Computed values

Task: estimate the PET-MAD-S 1.6 (machine-learned potential) result for B2 RuAl (Pm-3m) (-2.4% uniaxial strain along [110]) (remark: without LO-TO splitting).
Answer: ω<sub>max</sub>(Γ) 346 cm-1

Q: What does PBE give for an atomically thin sheet of indium oxychloride?
A: The lowest ω<sub>opt</sub>(Γ) (< 0 if imaginary) is 67.72 cm-1.

Task: estimate the rev-vdW-DF2 result for Ag2TaNbO6 (R3) (-2% biaxial strain in the (0001) plane).
Answer: computed direct gap E<sub>g</sub>,dir 1.732 eV

Task: estimate the PBEsol result for monoclinic ZrO2 (P21/c) (+1% uniaxial strain along [001]).
Answer: unit-cell edge length a 5.132 Å, b-axis length 5.194 Å, lattice parameter c 5.350 Å, theoretical density 5.824 g/cm^3, mean distance to the closest neighbouring atom 2.081 Å and smallest first-neighbour distance of zirconium 2.046 Å
In the lab, ZrO2 (P21/c) shows a = 5.147, b = 5.204, c = 5.313 Å (X-ray powder diffraction, on the paper's own axes). In the lab, unstrained ZrO2 (α, P21/c) shows a density of 5.68 g/cm³.